crystal  space group  system  method  remark  result  measured
Sc5CS4  I4/m  -  r²SCAN  -  K0 106 GPa  -
Ti3C(011) slab  Immm  -  r²SCAN  -  vacuum work function 3.5 eV  -
delafossite CuGaO2  R-3m  -  HSE06  -  theoretical Eg 2.5 eV  band gap 2.55 eV (powder, optical absorption)
protactinium pentachloride (PaCl5)  C2/c  -  optB86b-vdW  -  magnetic moment 0.0 Bohr magnetons per atom  -
HfZr5N6(131) slab  C2/m  -  r²SCAN  -  vacuum work function 2.1 eV  -
zirconium diphosphide (ZrP2)  Pnma  -  r²SCAN  -  theoretical Eg 0.0 eV  -
osmium digermanide (OsGe2)  C2/m  (10-1) facet  r²SCAN  -  vacuum work function 4.7 eV  -
DyUN2  R-3m  -  r²SCAN  4f moments left out  magnetic moment 0.0 Bohr magnetons per atom  -
NiCrTiS4  Imma  -  r²SCAN  -  theoretical density 3.97 g/cm3; signed distance to the hull of all other phases (positive above) 4 meV atom⁻¹; atomization energy per atom 4.64 eV/atom; electronic DOS g(EF) 0.12 per eV per atom  -
Rb2LiNbS4  P-1  -  r²SCAN+rVV10  -  ΔEf -1.4 eV/atom  -
A15 V3As  Pm-3n  -  r²SCAN  -  rigidity modulus 117 GPa; E 297 GPa  -
Hg3ZnS4  P-43m  -  r²SCAN+rVV10  -  theoretical Eg 0.4 eV  -
Mg2GeSiN4  Pc  -  HSE06  -  theoretical Eg 4.9 eV  -
Cu2TcI6  R-3  (01-15) surface  r²SCAN  -  surface formation energy 0.1 J m-2  -
dipotassium imidodisulfate (K2NHS2O6)  C2/c  -  r²SCAN  -  average volume per atom 14 Å³/atom  volume 13.85 Å³/atom (diffraction)
ScTi2N3  Immm  -  r²SCAN  -  K0 266 GPa  -